Formula; Space group; Case; experimental value; Theory; Remark; Result
Pb2 Se1 Te1(100) slab; I41/amd; 9.4 Å thick layer; bulk PbSe0.5Te0.5 (alloy, Fm-3m): band gap 0.3 eV (300 K, optical gap); r2SCAN; -; calculated smallest direct gap 0.874 eV
Ag2 Ca1 In1; -; thin (10-10)-oriented layer, about 8 Å thick, orientation given in the ordered crystal's axes, with copper in place of the outermost silver; -; HISS; -; calculated band gap 0.00 eV
Ba3SrMg2Si4O14; Cm; -; -; r2SCAN; -; calculated band gap 5.22 eV
Ni1 Ru1 Si2 Sr1; I-4m2; -; -; r2SCAN; -; calculated band gap 0.00 eV
Ga3BNP3; Cm; -; -; MACE-MPA-0 (machine-learned potential); -; elastic Debye temperature 403.1 K
Hf1 Rh1 Ru1 Zr1(110) slab; F-43m; 4.6 Å thick layer; -; r2SCAN; -; surface energy 1.79 J/m2
Cu2ZnGeTe4; I-42m; Sn substituting for Te, 1 in 16; -; BEEF-vdW; doubtful: it includes the strain energy of another functional's geometry; substitution energy 1.22 eV
Co5 Ni3; Cmmm; -; -; r2SCAN; -; "lattice constant a 7.090 Å; lattice constant b 6.927 Å; lattice constant c 3.467 Å; density 9.181 g/cm³; mean distance to the nearest neighbour 2.445 Å; mean distance from Ni to its 12 nearest neighbours 2.469 Å"
S3 Se1 Zr2; -; two-dimensional (2D) nanosheet; -; optPBE-vdW; -; electron affinity 5.38 eV
Ba2 O8 Sn3; C2/m; -; -; PBEsol; -; volume 16.1 Å³/atom
C2 In1 Si1 Zr4(11-20) slab; P-6m2; 8.3 Å thick layer; -; r2SCAN; -; work function 2.90 eV
MgLa2Zn; P4/mmm; (110) surface, 10.7 Å film; -; PBEsol; -; surface energy 0.89 J/m2